First-principles data

- SnGeSe$_{2}$ (Pmc2$_{1}$, #26), atomically thin sheet, number of layers: 3: rSCAN (remark: doubtful) VBM depth below vacuum 5.1 eV
- Mg$_{3}$ZnO$_{4}$(1 0 0) surface (I4/mmm, #139), 4.3-Å-thick slab: DFT-PBE VBM depth below vacuum 4.9 eV
- GaAlN2 (P3m1), (11-20) surface, 9.5 Å film: DFT (LDA) VBM depth below vacuum 6.2 eV
- 2H-gallium monosulfide, atomically thin sheet, number of layers: 4: PBE+D3 VBM depth below vacuum 5.6 eV; vs experiment: GaS (P63/mmc): ionisation energy 6.5 eV (ultraviolet photoemission in ultrahigh vacuum)